First-principles data

HSEsol predicts that Ga replacing Al in tetragonal Al2MnO4 (I41/amd) (1 in 8) has a computed widest gap in the density of states around E_F of 4.063 eV, a computed occupied-unoccupied gap of 4.063 eV, a total magnetic moment per cell of 0.000 Bohr magnetons and a largest local magnetic moment (spin contribution) of 4.026 Bohr magnetons.

PET-MAD-S 1.6+D3(BJ) (machine-learned potential) gives tetragonal AsNa3Se4 (P-421c) a volume of 24.0 Å3/atom.

PET-OMAD-S (machine-learned potential) gives the (110) surface of Ti2GaAl (Pmmm) (9.3 Å film) a surface energy per unit area of 1.75 J/m2.

DFT (PBE) gives alpha-CdSO4 (Pmn21) a volume of 13.0 Å3/atom. As measured, it has a volume of 12.12 Å³/atom (diffraction).

DFT (r2SCAN) gives monoclinic Ge3NiPd3Pt2 (Pm) an average distance from Ge to its 9 nearest neighbors of 2.576 Å.

AM05 predicts that orthorhombic HfO8Zr3(001) surface (Immm) (6.9 Å film) has a VBM depth below vacuum of 7.21 eV.

r2SCAN+D3(BJ) gives m-HfO2(001) surface (13.1 Å film) a surface energy per unit area of 1.94 J/m2.

DFT (PBE) predicts that chi-Co3W(0001) surface (6.1 Å film) has a workfunction of 5.06 eV.

DFT (PBEsol) gives α-NiS(11-20) surface (P63/mmc) (5.1 Å film) a near-Fermi-level density of states (DOS, window half-width ≈ 0.4 eV) of 0.760 states/eV per atom.

vdW-DF-cx predicts that a nanosheet of orthorhombic CPbSiSn (Pmm2) (1 layer) has a near-Fermi-level density of states (DOS, window half-width ≈ 0.2 eV) of 0.243 states/eV per atom.

DFT (PBE) gives rhombohedral DyLiS2 (R-3m) a near-Fermi-level density of states (DOS, window half-width ≈ 0.2 eV) of 1.183 states/eV per atom, an average Fermi velocity of 0.596 10⁵ m/s, a degree of spin polarisation around E_F of -99.89 % and a largest local magnetic moment (spin contribution) of 4.750 Bohr magnetons.

DFT (PBE) predicts that cubic In3Lu(111) surface (Pm-3m) (7.8 Å film) (remark: doubtful) has a near-Fermi-level density of states (DOS, window half-width ≈ 0.2 eV) of 0.569 states/eV per atom.

DFT (LDA) predicts that 1T'-MoTe2 has a near-Fermi-level density of states (DOS, window half-width ≈ 0.4 eV) of 0.368 states/eV per atom.

vdW-DF-C09 gives tetragonal Cs2FI(100) surface (P4/mbm) (17.4 Å film) a surface energy per unit area of 0.25 J/m2.

DFT (PBE) gives neutral H in an interstitial position in rhombohedral As2MgSn (R3m) (28-atom cell, from the pure elements) a formation enthalpy of 0.52 eV.

r2SCAN+D3(BJ) predicts that a nanosheet of hexagonal GaTe (2 layers) has a cleavage energy of 0.25 J/m2.

DFT (r2SCAN) gives S substituting for P in BaIr2P2 (I4/mmm) (1 in 10) (remark: doubtful: it includes the strain energy of another functional's geometry) a substitution energy of 0.99 eV.

DFT (LDA) predicts that triclinic Ag2Cd3Hg10Te15 (P1) (far pair) (remark: doubtful: it includes the strain energy of another functional's geometry) has a defect pairing energy (negative when pairing is favourable) of 0.112 eV.

DFT (PBE) predicts that monoclinic Al3N8Nb3 (Pm) has an effective mass of electrons of 1.06 mₑ.

DFT (LDA) predicts that tetragonal Al2CuRh(110) surface (P4/mmm) (6.3 Å film) has a near-Fermi-level density of states (DOS, window half-width ≈ 0.2 eV) of 0.434 states/eV per atom.

B3LYP predicts that trigonal AsGaInSb(11-20) surface (P3m1) (10.7 Å film) has an E_vac − E_CBM of 3.58 eV.

DFT (PBE) gives Ru replacing Nb in tetragonal K2NbO6Ta (P4/mmm) (1 in 4) an a-axis lattice constant of 4.013 Å, a c lattice constant of 8.026 Å, an average bond length at the dopant site (6 nearest neighbors) of 1.987 Å and a relative change in mean atomic volume of -0.919 %.

DFT (PBEsol) predicts that In replacing Cr in monoclinic CrCuO2 (C2/m) (1 in 8) has a total magnetic moment per cell of 3 Bohr magnetons and a largest local magnetic moment (spin contribution) of 2.707 Bohr magnetons.

rev-vdW-DF2 gives rhombohedral GeSb2SeTe3 (R3m) an a-axis lattice constant of 4.215 Å, a c lattice constant of 40.55 Å, a ρ of 6.213 g/cm³, an avg. NN distance r_NN of 2.943 Å and a mean layer spacing of 13.52 Å.